Computed values

At the r²SCAN level, a (20-21)-oriented hexagonal Hf3GeC2 surface in P63/mmc shows a surface energy per unit area of 2.17 J m⁻².

According to r²SCAN, Cs2RbIn6 in P4/mmm has an average volume per atom of 44.4 Å3/atom.

At the r²SCAN level, rhombohedral Rb2GeIr3O12 in R-3m shows an energy gain of the lowest magnetic state found (collinear or noncollinear) over the trial's own order of 0.0 meV per magnetic atom, an energy gain of noncollinear order at fixed geometry of 0.0 meV per magnetic atom, a noncollinear (NCL) energy gain ΔE vs. the lowest collinear (CL) state of 0.0 meV per magnetic atom, an energy lowering from the most stable planar or collinear to a non-coplanar spin structure of 0.0 meV per magnetic atom, a stabilization energy of the lowest collinear or noncollinear state relative to the ferromagnet of 19 meV per magnetic atom and a net magnetization after relaxing the spin orientations of 0.00 T.

According to r²SCAN, trigonal Mn4ZnGa in P3m1 has a calculated electronic band gap of 0.00 eV.

According to r2SCAN+U, monoclinic Na2Cu3O4 in C2/m has a calculated direct band gap of 1.29 eV.

According to r²SCAN, trigonal Ti2MoFe6 in P-3m1 has an average volume per atom of 12.9 Å3/atom.

At the r2SCAN+U level, Sr3CrF8 in Immm shows a formation enthalpy of -3.79 eV atom⁻¹.

At the r²SCAN level, MnSe in P63mc shows an average volume per atom of 25.0 Å3/atom. In experiments on it, the volume is 24.70 Å³/atom (diffraction).

According to r²SCAN, tetragonal TiTa2FeCoGeC3 in P4mm has an average volume per atom of 11.3 Å3/atom.

At the AMSET (on r2SCAN's bands) level, orthorhombic MgSb2S4 in Pbam shows an electron mobility in the cell of 48.8 cm²/(V s) and a μp in the cell of 9.4 cm²/(V s).

According to r²SCAN, tetragonal NdMo2O7 in P42/mnm has a density of 5.80 g/cm3, a decomposition energy ΔEd (compound minus competing phases) of 84 meV per atom and a density of states at the Fermi level of 0.12 per eV per atom.

According to r2SCAN+rVV10, MoSbS4 in P-1 has a density of 4.52 g/cm3, a decomposition energy ΔEd (compound minus competing phases) of 48 meV per atom and an E_coh of 4.10 eV atom⁻¹.

At the r2SCAN+rVV10 level, monoclinic ZnGaSe2 in Pm shows a magnetic moment of 0.00 μB per atom.

At the PBEsol+DMFT at 600 K, paramagnetic level, Cr3S4 in I41/amd (double counting: following, bands: pbesol, kelvin: 600) shows an Eg (DMFT, paramagnetic) of 0.4 eV, a maximum persistent local magnetic moment along one axis in the paramagnetic state (DMFT) of 3.91 Bohr magnetons and a maximum instantaneous local moment along a single axis (DMFT) of 4.02 Bohr magnetons.

According to r²SCAN, rhombohedral Co3Ni4H3 in R-3m has an average volume per atom of 8.1 Å3/atom.

According to r²SCAN, tetragonal Cr4TcMn5H10 in P4/mmm has a largest atom-resolved magnetic moment of 2.63 Bohr magnetons, a Js of 0.00 T and a spin polarization ratio at the Fermi energy (absolute value) of 0.00 %.

According to r2SCAN+U, rhombohedral NaMoO2 in R-3m has a formation enthalpy of -1.98 eV atom⁻¹.

According to r2SCAN+rVV10, monoclinic IrP2O5 in C2/c has an average volume per atom of 11.5 Å3/atom.

According to r2SCAN+rVV10, monoclinic HgGeMoBr6 in C2/m has a calculated electronic band gap of 2.27 eV.

According to r²SCAN, hexagonal Zr3Fe2CoSn3 in P-62m has a magnetic moment of 0.00 μB per atom.

At the r2SCAN+rVV10 level, monoclinic FeAuF5 in C2/c shows a density of 5.82 g/cm3, a decomposition energy ΔEd (compound minus competing phases) of 79 meV per atom and an E_coh of 3.76 eV atom⁻¹.

At the r²SCAN level, a (11-20)-oriented hexagonal SrCO3 surface in P62 (remark: perhaps lowered by a distortion) shows a surface energy per unit area of 0.21 J m⁻².

According to r²SCAN, tetragonal SnSi5 in P4/nmm has a formation enthalpy of 0.31 eV atom⁻¹.

According to r2SCAN+D4, ZnSb2 in P-3m1 has a formation enthalpy of 0.00 eV atom⁻¹.

At the r²SCAN level, B2O3-I shows an average volume per atom of 9.2 Å3/atom. Measurements on it find a volume of 9.05 Å³/atom (diffraction).

At the r2SCAN+rVV10 level, trigonal Cu3CdSbS5 in P3 shows a formation enthalpy of -0.35 eV atom⁻¹.

According to r²SCAN, Sc2TeSe in R3m has an average volume per atom of 22.7 Å3/atom.

At the r²SCAN level, orthorhombic Zn3O in P2221 shows a formation enthalpy of -0.78 eV atom⁻¹.

According to r²SCAN, a (1 0 0)-oriented monoclinic Ba2SrIrO6 surface in C2/m has a surface energy per unit area of 0.98 J m⁻².

At the r2SCAN+rVV10 level, LaNbF7 in C2/c shows a magnetic moment of 0.00 μB per atom.

According to r2SCAN+U, Mn2WO5 in P-1 has a formation enthalpy of -2.17 eV atom⁻¹.

According to r²SCAN, ZrTa2C2 in R-3m has a formation enthalpy of -0.83 eV atom⁻¹.